At the HSE06 level, CuHgSBr (P21/m) shows a mean atomic volume of 26.4 Å3/atom. Experimentally, CuHgSBr (Pbam) has a volume of 23.74 Å³/atom (diffraction).

At the HSE06 level, Ag2Hg2PdF18 (P-3) shows a theoretical band-gap energy of 2.77 eV.

At the r²SCAN+D4 level, PtGe2Te2I2Cl2 (P-3m1) shows a density of 5.72 g/cc and an energy relative to competing phases of 74 meV per atom.

At the PET-MAD corrected by r²SCAN+rVV10, by classical dynamics level, AgTaWS4 (Cmcm) (element: Ag, temperature: 600, vacancies: 0) shows a base-10 logarithm of the tracer self-diffusion coefficient of silver at 600 K with no defects introduced (value or upper bound) of -4.52 log₁₀ of cm²/s, a log₁₀ Ag-ion conductivity (or upper bound) of the defect-free crystal at 600 K from MD with a DFT-corrected potential of 0.34 S/cm and an Arrhenius activation energy of silver diffusivity in the pristine bulk crystal from MD simulations using a DFT-corrected machine-learning potential of 0.15 eV.

At the r²SCANh level, MgBe10C4N2 (R-3m) shows an E_form of -0.56 eV/atom.

At the r²SCAN+rVV10 level, Na4MoO4Te (P-42m) shows a vertical energy gap from the conduction band edge to the next band up of 0.42 eV, a smallest energy separation to the next band among states near the valence band maximum of 0.23 eV, a lowest hole effective mass in any crystal direction of 0.91 m_e, a splitting between the spin-up and spin-down valence band maxima of 0.00 eV and a separation ΔE between the top valence band and the next lower band at the hole band edge of 0.39 eV.

At the HSE06 level, MoB2O6 (Pmn21) shows a mean atomic volume of 13.1 Å3/atom.

At the r²SCAN+rVV10 level, NaLiAl2Te4 (I-42m) (face: (0 0 1)) (remark: with most of the surface rearranged) shows a relative area of the {001} form in the equilibrium morphology of 17 %.